DFT results

alpha-MoTe2, +1% biaxial strain in the (0001) plane; DFT (LDA); E(ε) − E(0) 2.516 meV per atom; average in-plane normal stress (+ tensile, − compressive) 1.602 GPa
InAuAl2P4 [Pmm2, no. 25], -2.4% uniaxial strain along [010], other dimensions held; GFN1-xTB (tight binding); E(ε) − E(0) 4.063 meV per atom; longitudinal stress in uniaxial tension (+) or compression (−) -2.503 GPa
BiSb3Te6 [Cm, no. 8]; PBE+D3(BJ) (remark: doubtful: the k-mesh, or the interpolation on it, may be too coarse); near-Fermi-level density of states (DOS, window half-width ≈ 0.2 eV) 0.042 states/eV per atom
rock-salt SnS [Fm-3m, no. 225]; DFT (PBE); G_Hill 30.56 GPa; modulus of elasticity (Hill average) 77.03 GPa; elastic stiffness constant C11 129.6 GPa; elastic stiffness constant C12 15.59 GPa; elastic stiffness constant C44 19.59 GPa; νH 0.260; vs expt.: SnS (Pnma): shear modulus 23.1 GPa (at room temperature, from the speeds of sound, on a sintered polycrystal), Young's modulus 39.6 GPa (ultrasonic pulse echo), Poisson's ratio 0.251 (polycrystal, 97% dense, ultrasonic longitudinal and transverse speeds)
BaFePO5 [C2, no. 5]; DFT (r2SCAN); magnetization M 0.21 μB per atom
FeNi2Pt [Pmmm]; DFT (PBE); magnetization M 1.09 μB per atom
CoPdSi2 [P21, no. 4]; DFT (PBEsol); shortest Si nearest-neighbour distance 2.344 Å; d_max from Si to its first coordination shell 2.985 Å
WMoSeS2Te, ultrathin sheet; DFT (PBEsol); a-axis length 3.264 Å; lattice constant b 5.632 Å; mean distance to the closest neighbouring atom 2.468 Å; out-of-plane distance between the outermost atoms 3.438 Å; shortest S nearest-neighbour distance 2.393 Å; d_max from S to its first coordination shell 2.418 Å
YFeCu [Imma, no. 74]; DFT (LDA); magnetization M 0.38 μB per atom
β-NiGa; SevenNet-l3i5 (machine-learned potential); V/N 12.4 Å³ per atom; vs expt.: volume 12.02 Å³/atom (diffraction)
SnGeSi2O8 [P2/m]; DFT (PBE); ρ_calc 5.405 g/cm^3; mean distance to the closest neighbouring atom 1.839 Å; a-axis length 5.777 Å; lattice constant b 6.291 Å; c 6.975 Å; β angle of the conventional unit cell 114.5 °
MgGeN2 [P3m1, no. 156], at 2 GPa; DFT (PBEsol) (remark: doubtful); shortest N nearest-neighbour distance 1.754 Å